Computed values

MgCd3Zn2O6 (Cm) | HSE06 | density 5.798 g/cm³ | mean distance to the nearest neighbour 2.029 Å | lattice constant a 18.18 Å | lattice constant b 3.411 Å | lattice constant c 5.435 Å | β of the conventional cell 90.16 °
sulvanite-type copper vanadium selenide, P-43m symmetry prior to optimization | r2SCAN | density 5.313 g/cm³ | mean distance to the nearest neighbour 2.366 Å | lattice constant a 5.585 Å | shortest distance from Cu to another atom 2.396 Å [experimental value: a = 5.571 Å (295 K, combined Rietveld refinement of X-ray and neutron powder diffraction)]
CsFeSb (P4/nmm), at 8 gigapascals | PBEsol | density 7.267 g/cm³ | mean distance to the nearest neighbour 2.781 Å | shortest distance from Cs to its first shell of neighbours 3.391 Å | longest distance from Cs to its first shell of neighbours 3.391 Å | change in volume -35.19 %
IrInF6 (R-3m) | PBEsol | density 4.452 g/cm³ | mean distance to the nearest neighbour 2.020 Å | mean distance from the Ir site to its 6 nearest neighbours 2.004 Å
WSSe (P3m1), P3m1 order with 33% unlike pairs | HSE06+D3 | density 8.549 g/cm³ | mean distance to the nearest neighbour 2.447 Å | lattice constant a 3.204 Å | lattice constant c 19.32 Å
WPBi (I4/mmm) | r²SCAN+rVV10 | density 11.58 g/cm³ | mean distance to the nearest neighbour 2.694 Å | lattice constant a 3.235 Å | lattice constant c 23.23 Å | mean distance from the P site to its 9 nearest neighbours 2.823 Å
LiCo2SbSe4 (I-42m) | r2SCAN | density 5.253 g/cm³ | mean distance to the nearest neighbour 2.363 Å | lattice constant a 5.461 Å | lattice constant c 11.92 Å | mean distance from the Co site to its 4 nearest neighbours 2.274 Å
GdNiP2 (P4/nmm) | PBEsol | density 7.147 g/cm³ | mean distance to the nearest neighbour 2.492 Å | lattice constant a 3.691 Å | lattice constant c 9.477 Å | mean distance from the P site to its first shell of neighbours 2.577 Å
Sc2IrNi2Pt (C2/c) | r2SCAN | density 10.87 g/cm³ | mean distance to the nearest neighbour 2.587 Å | lattice constant a 9.129 Å | lattice constant b 5.019 Å | lattice constant c 8.435 Å | β of the conventional cell 109.9 °
Nb4CdGaC2 (P-6m2) | r2SCAN | density 7.913 g/cm³ | mean distance to the nearest neighbour 2.367 Å | lattice constant a 3.158 Å | lattice constant c 14.04 Å | mean distance from the Cd site to its 12 nearest neighbours 3.114 Å
LuSbO3 (R3m) | HSE06 | density 6.728 g/cm³ | mean distance to the nearest neighbour 2.014 Å | lattice constant a 6.105 Å | lattice constant c 7.908 Å | mean distance from the Sb site to its 6 nearest neighbours 2.613 Å
NaCl3 (R-3m), -1% uniaxial strain along [1-100] | PBEsol | density 1.843 g/cm³ | mean distance to the nearest neighbour 2.409 Å | shortest distance from Cl to its first shell of neighbours 2.274 Å | longest distance from Cl to its first shell of neighbours 2.274 Å | mean transverse strain 0.425 %